Simulation summary

Compound & Space group & Functional & Result & measured \\
\hline
ordered Mg2.5Zn0.5As2 & Pm & r2SCAN+rVV10 & ρ 3.95 g cm⁻³; energy above the lowest-energy combination of other phases 15 meV per atom; cohesive energy per atom 2.98 eV per atom & - \\
FeY4I4 & Ibam & r2SCAN+rVV10 & ρ 4.85 g cm⁻³; cohesive energy per atom 4.08 eV per atom & - \\
CuY2KS4 & Cmcm & r2SCAN+rVV10 & average volume per atom 22 A^3/atom & volume = 22.50 Å³/atom (diffraction) \\
VFeCuO5 & P-1 & DFT-r2SCAN & average volume per atom 12 A^3/atom & - \\
CoIBr & Cc & DFT-r2SCAN & ρ 4.29 g cm⁻³; cohesive energy per atom 2.90 eV per atom & - \\
IrLa2Si3 & P6/mmm & DFT-r2SCAN & ρ 7.05 g cm⁻³; energy above the lowest-energy combination of other phases -48 meV per atom; cohesive energy per atom 5.82 eV per atom; total density of states (TDOS) at EF 0.33 per eV per atom & - \\
Cd3(AsO4)2 & C2 & DFT-r2SCAN & magnetic moment 0.0 Bohr magnetons per atom & - \\
Mn3GeO6 & R3 & DFT-PBE & E_form -1.6 eV per atom & - \\
monoclinic KClO3 & - & DFT-r2SCAN & ρ 2.39 g cm⁻³; energy above the lowest-energy combination of other phases 105 meV per atom; cohesive energy per atom 2.94 eV per atom & density = 2.3 g/cm³ (293 K, from specific gravity) \\
Co2Mn3CrO8 & R-3m & DFT-r2SCAN & average volume per atom 10 A^3/atom & - \\
BiEuLi & Pnma & DFT-r2SCAN & shear modulus 27 GPa; elastic modulus (E) 64 GPa & - \\
Li10Ge5IrO18 & P2/c & DFT-r2SCAN & E_form -1.9 eV per atom & - \\